First-principles data

Crystal; Symmetry; Case; observed; Method; Remark; Result
ZrTa3Si4; #25; at 4 GPa; -; LDA; -; "longest distance from Si to its first shell of neighbours 2.961 Å; change in volume -2.323 %"
K3SbNb2O9; #123; -; -; LDA; doubtful: it includes the strain energy of another functional's geometry; formation energy -2.55 eV/atom
VWSe4; #187; -; -; PBE+D3(BJ); -; net magnetic moment 0.14 μB/atom
ordered Mg0.25Zn0.75O; #156; -1.2% biaxial strain parallel to (11-20); -; rigid-ion Morse (force field); -; volume 11.6 Å³/atom
ScBi2GaO6; #146; fixed ScBi2AlO6 cell; -; LAK; doubtful; hole mass (harmonic mean over directions) 3.882 m_e
CsCl-type ScRu; -; at 6 GPa; ScRu (Pm-3m) at ambient pressure: volume = 16.43 Å³/atom (diffraction); GGA-PBE; -; volume 15.9 Å³/atom
Hg6Si2O7; C2/m; -1% uniaxial strain along [010]; -; GGA-PBE; -; mean electron effective mass 0.60 m_e
CdZn3Se2Te2; #6; at 1.5 GPa; -; GGA-PBEsol; -; mean electron effective mass 0.08 m_e
Ba2TiSnO6; #123; -2% biaxial strain parallel to (110); -; GGA-PBEsol; -; "energy relative to the unstrained cell 12.16 meV/atom; mean in-plane stress, positive in tension -7.344 GPa"
InAlN2; P3m1; -3% uniaxial strain along [0001]; -; MACE-MPA-0 (machine-learned potential); -; volume 13.1 Å³/atom
Ba4CaO5; I4/mmm; -; -; SevenNet-0 (machine-learned potential); -; lowest optical phonon at the zone centre (negative if imaginary) -138.2 cm⁻¹
CuZn2ScS4; #121; -; -; PW91; doubtful: it includes the strain energy of another functional's geometry; formation energy -0.98 eV/atom
Sn6MgZnO8; -; sheet; -; HSE; doubtful; ionization energy 5.43 eV
CaRu2HfO6; #155; -; -; GGA-PBE; -; "density of states within about 0.2 eV of the Fermi level 0.502 states/eV per atom; spin polarisation near the Fermi level -65.37 %; largest spin moment on one atom 0.745 μB"
Fe5Co2Pt2Ni; P4/mmm; +2% uniaxial strain along [110]; -; WC; -; net magnetic moment 1.82 μB/atom
ordered GaP0.5As0.5; #156; +1.5% biaxial strain parallel to (0001); -; GGA-PBEsol; -; mean electron effective mass 0.08 m_e